DFT results

HSE06+D3 gives C7H5Br2NO2 (P-1) a theoretical band gap of 3.81 eV.
DFT (PBEsol) gives wurtzite-stannite Cu₂MgS₄Si an electron effective mass of 0.23 electron masses.
rVV10 gives C₂₆H₁₇I₂NO₄ (P1̄, No. 2) (remark: without LO-TO splitting) a highest zone-center phonon of 3183 cm⁻¹.
r2SCAN meta-GGA gives Al₅Pt₂Ta (I4/mmm, No. 139) (using the TaNi₂Al₅ cell parameters) a bulk modulus of 243 GPa.
r2SCAN-L predicts that Al₃Ru₂ (I4/mmm, No. 139) (-0.75% strain applied along the [100] axis) has a volume of 13.5 Å³ per atom.
AM05 gives Nb7Ru (Im-3m) a density of states within about 0.2 eV of the Fermi level of 1.131 states/eV per atom.
B3PW91 predicts that lapieite (CuNiS₃Sb) (biaxial ε_∥ = +1%, (001) plane) has a theoretical smallest direct gap of 1.798 eV.
TASK gives half-Heusler ZrPdPb (F-43m) a hole mass (harmonic mean over directions) of 0.405 m_e.
PBEsol+SOC predicts that Ni7Sn (P-6m2) has a magnetic moment of 0.28 μB per atom.
In the lab, MnNi2Ga (Fm-3m) shows a formation enthalpy of -119.2 kJ/mol (298 K, direct reaction calorimetry). DFT (PBEsol) predicts that MnNi2Ga (P4/mmm) has a formation energy of -0.26 eV per atom.
WC predicts that B₂NP (Pmn2₁, No. 31) has a formation energy of -0.39 eV per atom.
AM05 gives CoCu₆Nb₂Ti (P4mm, No. 99) a density of states within about 0.2 eV of the Fermi level of 0.786 states/eV per atom.
HSEsol+SOC gives TlRhS2 (R3m) a theoretical band gap of 0.00 eV.
SevenNet-l3i5 (machine-learned potential) predicts that tetragonal LaVO4 (I41/amd) (-1% uniaxial strain along [100]) has an energy relative to the unstrained cell of 0.708 meV/atom and a uniaxial stress, positive in tension of -1.470 GPa.
SevenNet-l3i5 (machine-learned potential) gives Cu₇Ir₃ (Cm, No. 8) a formation energy of 0.13 eV per atom.
DFT (PBEsol) predicts that Ru₂Ta₃ (R3̄m, No. 166) (using the Mo₃Ru₂ cell parameters) has a theoretical band gap of 0.00 eV.
PBEsol+DMFT predicts that MnS₂ (P6₃mc, No. 186) (biaxial ε_∥ = -1.2%, (0001) plane) has a largest lasting moment of a d shell in the paramagnet of 2.766 μB and a largest instantaneous moment of a d shell of 3.069 μB.
HSE06 hybrid DFT gives Pb₂SnTe₄Zn (P4/mmm, No. 123) (remark: doubtful: it includes the strain energy of another functional's geometry) a formation energy of -0.30 eV per atom.
Measurements on unstrained TaB2 (hexagonal, P6/mmm) find a = 3.078 Å and a density of 12.54 g/cm³ (theoretical density from lattice). r2SCAN meta-GGA gives AlB2-type TaB2 (P6/mmm) (+1.2% uniaxial strain along [11-20]) a lattice constant a of 3.100 Å, a lattice constant c of 3.295 Å, a density of 12.19 g/cm³, a mean distance to the nearest neighbour of 1.997 Å, a shortest distance from Ta to its first shell of neighbours of 2.429 Å and a longest distance from Ta to its first shell of neighbours of 2.440 Å.
GW (G0W0 from HSE06) predicts that ordered In₀.₄Al₀.₆P₀.₂As₀.₈ (Imm2, No. 44) (biaxial ε_∥ = +1%, (001) plane) has a theoretical band gap of 2.03 eV.
rVV10 gives C₆H₄ClNO (P2₁, No. 4) (biaxial ε_∥ = +1%, (100) plane) a volume of 11.6 Å³ per atom.
r2SCAN meta-GGA predicts that NbNi5 (F-43m) (at 6 GPa) has a lattice constant a of 6.475 Å, a density of 9.454 g/cm³, a mean distance to the nearest neighbour of 2.413 Å, a shortest distance from Nb to its first shell of neighbours of 2.686 Å, a longest distance from Nb to its first shell of neighbours of 2.804 Å and a change in volume of -2.403 %.
PBEsol+D3(BJ) gives In₂OS₅Si₂ (Cm, No. 8) a hole mass (harmonic mean over directions) of 0.719 m_e.
r2SCAN meta-GGA predicts that Cd₂O₈Zr₃ (C2/m, No. 12) has a volume of 14.3 Å³ per atom.